Q: What does PBE give for TaZrAlC3 [C2, no. 5]?
A: The density of states within about 0.4 eV of the Fermi level is 0.181 states/eV per atom.

Task: estimate the PET-OMat-S (machine-learned potential) result for Ge3Si5C4 [P3m1, no. 156].
Answer: lowest optical phonon at the zone centre (negative if imaginary) 23.87 cm⁻¹

Q: What does PBEsol give for Pb2GaNbO6 [P4/mmm] (+1% biaxial strain in the (100) plane, other dimensions held) (remark: doubtful)?
A: The mean electron effective mass is 0.41 electron masses.

Q: What does rigid-ion Morse (force field) give for Mg3ZnO4 [Pm-3m] (-1.6% biaxial strain in the (001) plane)?
A: The volume is 9.2 Å³ per atom.

Task: estimate the PBE result for Heusler Co2FeSi (remark: doubtful).
Answer: density of states within about 0.2 eV of the Fermi level 0.751 states/eV per atom and spin polarisation near the Fermi level -52.70 %

Q: What does PBE+U give for Li2Fe3BiO8 [R-3m]?
A: The lattice constant a is 6.064 Å and the lattice constant c is 15.56 Å.

Task: estimate the PBE result for SnFe2PbO6 [P4/mmm, no. 123].
Answer: density of states within about 0.2 eV of the Fermi level 0.386 states/eV per atom and largest spin moment on one atom 2.711 μB

Q: What does MACE-MPA-0 (machine-learned potential) give for Ba2PNbO6 [P4/mmm, no. 123] (remark: doubtful: it relaxed to a cell whose proportions differ from the given one's by over 8%)?
A: The shear modulus (Hill average) is 46.96 GPa, the Young's modulus (Hill average) is 123.5 GPa, the elastic constant C11 is 251.2 GPa, the elastic constant C12 is 81.47 GPa, the elastic constant C13 is 82.73 GPa and the elastic constant C33 is 104.0 GPa.

Q: What does LDA+U give for MnMgTe2 [P3m1, no. 156] (remark: not the ground state)?
A: The hole mass (harmonic mean over directions) is 0.296 m_e and the largest spin moment on one atom is 4.422 μB.

Q: What does PBE give for Tl3BrI2 [P4/mmm, no. 123]?
A: The volume is 37.1 Å³ per atom.

Q: What does TASK give for rock-salt SrS [Fm-3m]?
A: The mean electron effective mass is 0.43 electron masses.

Q: What does PBEsol give for InYSc2O6 [R3, no. 146] (under biaxial strain of +1.5% in the (0001) plane)?
A: The mean electron effective mass is 0.50 electron masses.

Task: estimate the PBE result for BaPbTi2O6 [Amm2].
Answer: calculated smallest direct gap 2.446 eV

Q: What does PET-OMAD-S+D3(BJ) (machine-learned potential) give for Cu3BiS3 [R-3, no. 148] (under biaxial strain of +0.8% in the (0001) plane)?
A: The energy relative to the unstrained cell is 0.885 meV/atom and the mean in-plane stress, positive in tension is 1.027 GPa.

Task: estimate the PBEsol result for ZnCdSe2 [Cm, no. 8] (under biaxial strain of -1.6% in the (001) plane).
Answer: calculated band gap 0.75 eV
When unstrained ZnCdSe2 (alloy, F-43m) is measured, the band gap is 2.1 eV (experimental value quoted from Adachi's 2009 compilation).

Q: What does GLLB-SC give for Ba2SnTiO6 [P4mm] (remark: doubtful)?
A: The hole mass (harmonic mean over directions) is 1.268 m_e.

Task: estimate the PBE result for HfSiO4 [P-3m1].
Answer: hole mass (harmonic mean over directions) 1.387 m_e

Q: What does PBE+D3(BJ) give for ZrSnS2Se2 [P2/m] (-1.5% biaxial strain in the (100) plane)?
A: The density of states within about 0.2 eV of the Fermi level is 0.176 states/eV per atom, the energy relative to the unstrained cell is 4.032 meV/atom and the mean in-plane stress, positive in tension is -1.796 GPa.

Task: estimate the rev-vdW-DF2 result for ZrGeSn2S4Se4 [P3m1, no. 156].
Answer: calculated band gap 0.00 eV

Q: What does PET-MAD-S 1.6+D3(BJ) (machine-learned potential) give for AlGa7P8 [P3m1, no. 156] (under biaxial strain of -2% in the (0001) plane)?
A: The energy relative to the unstrained cell is 10.32 meV/atom and the mean in-plane stress, positive in tension is -4.286 GPa.

Q: What does PBE0@PBE give for HfAl2PbO6 [R32, no. 155]?
A: The calculated band gap is 4.45 eV.

Task: estimate the r²SCAN result for Sn2S3Se [Imm2, no. 44] (biaxially strained by +1.5% in the (001) plane, cell otherwise fixed).
Answer: energy relative to the unstrained cell 3.113 meV/atom and mean in-plane stress, positive in tension 1.394 GPa

Task: estimate the PBEsol result for Pb2MgSSe2 [P-3m1, no. 164] (remark: doubtful).
Answer: mean electron effective mass 0.24 electron masses

Q: What does PET-MAD-S 1.6 (machine-learned potential) give for WZrTe8 [P422, no. 89]?
A: The lowest optical phonon at the zone centre (negative if imaginary) is 60.02 cm⁻¹.

Task: estimate the PW91 result for RbCs5Br6 [P2/m, no. 10] (remark: doubtful).
Answer: hole mass (harmonic mean over directions) 1.408 m_e

Q: What does MACE-MPA-0 (machine-learned potential) give for AlAsO4 [I-4]?
A: The formation energy is -2.16 eV per atom.
Experiment gives AlAsO4 (P3121) a formation enthalpy of -2.4721 eV/atom (298.15 K).

Task: estimate the PBEsol result for wurtzite GaSb [P6_3mc, no. 186] (under biaxial strain of +1% in the (10-10) plane).
Answer: energy relative to the unstrained cell 1.573 meV/atom and mean in-plane stress, positive in tension 1.023 GPa

Task: estimate the LDA result for SiGe [Pmma, no. 51].
Answer: volume 20.9 Å³ per atom

Task: estimate the r²SCAN result for ZrHfN2 [Pmma, no. 51] (biaxially strained by -3.6% in the (010) plane, cell otherwise fixed).
Answer: density of states within about 0.2 eV of the Fermi level 0.220 states/eV per atom, energy relative to the unstrained cell 71.42 meV/atom and mean in-plane stress, positive in tension -28.88 GPa

Task: estimate the SevenNet-l3i5 (machine-learned potential) result for In4AuNi7 [P2/m, no. 10] (shear strain of +3% between the [100] and [010] directions).
Answer: energy relative to the unstrained cell 0.632 meV/atom and shear stress 0.467 GPa

Q: What does PET-OMat-S (machine-learned potential) give for PdFe2 [Fmmm]?
A: The bulk modulus is 150 GPa.

Q: What does MACE-MPA-0 (machine-learned potential) give for Ga2AlSb3 [Cm]?
A: The formation energy is -0.17 eV per atom.